According to optPBE-vdW, In2Cu2NiPdZr2 (space group #115) has a ΔE_f of -0.4 eV per atom.

At the SOGGA level, Fe6CN2 (space group #162) (at p = 15 GPa) shows a magnetization M of 0.8 Bohr magnetons per atom.

At the PBEsol level, ZnMnBa2O2SeS (space group #156) shows a ΔE_f of -1.8 eV per atom.

According to PBEsol, Hf2N2Se (space group #71) has a VRH Poisson's ratio of 0.300, a longitudinal wave speed c_L in a polycrystal of 4.955 km/s, a v_t (polycrystal) of 2.649 km/s and a Debye temperature derived from elastic moduli of 342.0 K.

At the r2SCAN level, TlAl7Ir2Ba2 (space group #10) (remark: doubtful) shows an average DOS within approximately ±0.4 eV of the Fermi level of 0.312 states/eV per atom.

According to r²SCAN+D3(BJ), S (space group I4/mmm) (at 1 GPa) has a V/N of 21 Å3/atom. In the lab, S (Fddd) at ambient pressure shows a volume of 25.76 Å³/atom (298 K, diffraction).

At the PET-OMat-S (machine-learned potential) level, In13C2 (space group R-3m) shows a ΔE_f of 0.4 eV per atom.

At the r²SCAN+D3(BJ)-ATM level, AuHf3N (space group #221) shows an average DOS within approximately ±0.2 eV of the Fermi level of 0.490 states/eV per atom.

At the HSE06 level, Ta2SrPb3O9 (space group #164) shows a theoretical density of 8.548 g/cm3, an average nearest-neighbour interatomic distance of 2.118 Å, a lattice parameter a of 5.822 Å and a length of lattice vector c of 8.041 Å.

At the SevenNet-0 (machine-learned potential) level, Al4PtRh3 (space group #47) (remark: doubtful: it relaxed to a cell whose proportions differ from the given one's by over 8%) shows a softest optical mode frequency at q = 0 (negative if unstable) of 61.66 cm-1.

At the PET-OMAD-S+D3(BJ) (machine-learned potential) level, Ca4Zn2As2BiSb (space group Cm) shows a Hill shear modulus of 27.86 GPa, a modulus of elasticity (Hill average) of 69.92 GPa, a VRH Poisson's ratio of 0.255, a longitudinal wave speed c_L in a polycrystal of 3.988 km/s, a v_t (polycrystal) of 2.288 km/s and a Debye temperature derived from elastic moduli of 262.0 K.

At the r2SCAN level, LaY2RhPd2Al3 (space group Amm2) shows a V/N of 20 Å3/atom.

At the rev-vdW-DF2 level, HfZr2S3Te3 (space group Cm) shows a V/N of 26 Å3/atom.

At the LDA level, C5H5N3Te (space group #2) (remark: doubtful: it includes the strain energy of another functional's geometry) shows a ΔE_f of 0.0 eV per atom.

At the r2SCAN level, AlRhMg2 (space group #194) shows an average DOS within approximately ±0.2 eV of the Fermi level of 0.540 states/eV per atom, a Hill shear modulus of 38.63 GPa, a modulus of elasticity (Hill average) of 101.1 GPa, a C11 of 160.1 GPa, a C12 of 82.76 GPa and a C13 of 60.59 GPa.

According to PET-OMAD-S (machine-learned potential), Zn2Mg2CaSrGe4 (space group #21) (uniaxially strained by -2% along [001]) has a V/N of 21 Å3/atom.

According to HSE06, CdLaCsSe3 (space group #63) has a calculated energy band gap of 3.1 eV.

According to CHGNet 0.3.0 (machine-learned potential), AlCu6Ti5 (space group #71) (under biaxial strain of +0.8% in the (010) plane) has a V/N of 14 Å3/atom.

According to PBEsol, ZnPbMg2Te4 (space group #6) (same cell size and shape as Mg2HgZnTe4) has a calculated min. direct gap of 1.289 eV.

At the PBEsol level, NiMo2W (space group #123) shows a C13 of 251.5 GPa, a C33 of 323.7 GPa, a C44 of 154.0 GPa, a VRH Poisson's ratio of 0.358, a longitudinal wave speed c_L in a polycrystal of 5.526 km/s and a v_t (polycrystal) of 2.599 km/s.

According to PBEsol, BiTaS4 (space group Pnna) has a theoretical density of 6.295 g/cm3, an average nearest-neighbour interatomic distance of 2.440 Å, a lattice parameter a of 7.072 Å, a cell parameter along the b axis of 14.23 Å, a length of lattice vector c of 5.433 Å and a mean distance between the S site and its first-shell neighbors of 2.539 Å.

According to r2SCAN, LiSb3O4Cl2 (space group #38) has a m_h* (harmonic average over directions) of 0.900 m₀, a Hill shear modulus of 26.97 GPa, a modulus of elasticity (Hill average) of 69.93 GPa, a VRH Poisson's ratio of 0.296 and a longitudinal wave speed c_L in a polycrystal of 4.277 km/s.

According to PET-OMat-S (machine-learned potential), LaFeCN (space group P4/nmm) (at 20 GPa) has a V/N of 11 Å3/atom.

At the PBEsol level, NiPd2Si4 (space group #12) (remark: doubtful: it relaxed to a cell whose proportions differ from the given one's by over 8%; without LO-TO splitting) shows a highest phonon wavenumber at q = 0 (without LO–TO splitting) of 359 cm-1.

According to MACE-MPA-0 (machine-learned potential), Ga3Al4As4Sb3 (space group R3m) (remark: without LO-TO splitting) has a highest phonon wavenumber at q = 0 (without LO–TO splitting) of 323 cm-1.

According to r²SCAN+D3(BJ), SrSb4O6Br2 (space group #139) has a ΔE_f of -1.6 eV per atom.

At the HSE06 level, AuNa5As2 (space group #166) shows a ΔE_f of -0.5 eV per atom.

According to MS0, TiVNi2Si4 (space group I4/mmm) has an average DOS within approximately ±0.4 eV of the Fermi level of 0.516 states/eV per atom.

At the HISS level, HfPo (space group #194) (remark: without LO-TO splitting) shows a highest phonon wavenumber at q = 0 (without LO–TO splitting) of 144 cm-1.

According to HSE06, MnSc3Mg2S8 (space group #166) (at p = 3 GPa) has a largest local magnetic moment (spin contribution) of 4.006 μB.

According to HSE06, Au2Cs4SbP (space group #38) has a ΔE_f of -0.5 eV per atom.

At the PBEsol level, FeZnO2 (space group #47) shows a ΔE_f of -1.1 eV per atom.